At the DFT (r2SCAN) level, rhombohedral Mg₅N₂S₂ (space group #166) shows a cell volume per atom of 14 A^3/atom. According to DFT (r2SCAN), tetragonal VCoAl₅ (space group #123) has a cell volume per atom of 15 A^3/atom. At the DFT (PBE) level, tetragonal MnNiAs (space group #129) shows a cell volume per atom of 14 A^3/atom. At the DFT (r2SCAN) level, MnPt15Al4 (space group P4/mmm) shows a cell volume per atom of 15 A^3/atom. According to DFT (r2SCAN), Zr6N7 (space group R3) has a cell volume per atom of 12 A^3/atom. According to DFT (r2SCAN), hexagonal EuAuSi (space group #194) has a cell volume per atom of 23 A^3/atom. According to r2SCAN+U+rVV10, SrMn2O4 (space group P21/m) has a cell volume per atom of 13 A^3/atom. At the hybrid DFT (HSE06) level, hexagonal Rb₂LiLuF₆ (space group #186) shows a cell volume per atom of 17 A^3/atom. According to r2SCAN+U, triclinic Zr₈Mo₄O₁₅(O₂)(PO₄)₈ (space group #1) has a cell volume per atom of 16 A^3/atom. According to DFT (r2SCAN), cubic LaRh₄Sn₁₂ (space group #204) has a cell volume per atom of 24 A^3/atom. According to DFT (r2SCAN), rhombohedral TlBiF₆ (space group #148) has a cell volume per atom of 18 A^3/atom. In experiments on Ni2Si (P63/mmc), the volume is 10.51 Å³/atom (diffraction). According to DFT (PBE), hexagonal Ni₂Si (space group #189) has a cell volume per atom of 11 A^3/atom. Experimentally, CuS2 (P21) has a volume of 15.50 Å³/atom (293 K, diffraction). At the r2SCAN+rVV10 level, orthorhombic CuS₂ (space group #58) shows a cell volume per atom of 16 A^3/atom. According to DFT (r2SCAN), ZrIn (space group P4/mmm) has a cell volume per atom of 22 A^3/atom. At the r2SCAN+rVV10 level, Li4Cu2Te3 (space group I4/mmm) shows a cell volume per atom of 21 A^3/atom. At the DFT (r2SCAN) level, triclinic Cs₃₄Sr₇S₂₄ (space group #1) shows a cell volume per atom of 42 A^3/atom. According to DFT (r2SCAN), cubic FeCuAl₂ (space group #225) has a cell volume per atom of 13 A^3/atom. According to DFT (r2SCAN), K2HfZr3O9 (space group R3m) has a cell volume per atom of 15 A^3/atom. At the DFT (r2SCAN) level, orthorhombic Mn₂PdO₄ (space group #74) shows a cell volume per atom of 11 A^3/atom. At the DFT (PBE) level, orthorhombic Tl₂Ca₂O₅ (space group #63) shows a cell volume per atom of 15 A^3/atom. Experiment gives TbTe (Fm-3m) a volume of 28.40 Å³/atom (diffraction). At the r2SCAN+rVV10 level, cubic TbTe (space group #225) shows a cell volume per atom of 29 A^3/atom. At the DFT (PBE) level, orthorhombic Cs₂CaO₂ (space group #72) shows a cell volume per atom of 26 A^3/atom. At the DFT (PBE) level, cubic Co₇PN (space group #216) shows a cell volume per atom of 10 A^3/atom. At the DFT (PBE) level, monoclinic Hf₃Ta₂V₂O₁₃ (space group #12) shows a cell volume per atom of 13 A^3/atom. At the DFT (r2SCAN) level, Zr₃AlC₂ MAX phase shows a cell volume per atom of 16 A^3/atom. According to r2SCAN+rVV10, orthorhombic Rb₂CoSe₂ (space group #72) has a cell volume per atom of 31 A^3/atom. According to DFT (r2SCAN), orthorhombic NbPtBe (space group #62) has a cell volume per atom of 14 A^3/atom. At the DFT (r2SCAN) level, LiSr2PdH6 (space group Fm-3m) shows a cell volume per atom of 11 A^3/atom. At the r2SCAN+rVV10 level, Ba2SrI6 (space group P-6) shows a cell volume per atom of 40 A^3/atom. According to DFT (r2SCAN), tetragonal SrCdPF (space group #129) has a cell volume per atom of 20 A^3/atom. At the DFT (r2SCAN) level, tetragonal Na₂TlBSe₄ (space group #82) shows a cell volume per atom of 26 A^3/atom. According to r2SCAN+rVV10, cubic KTaF₆ (space group #216) has a cell volume per atom of 18 A^3/atom.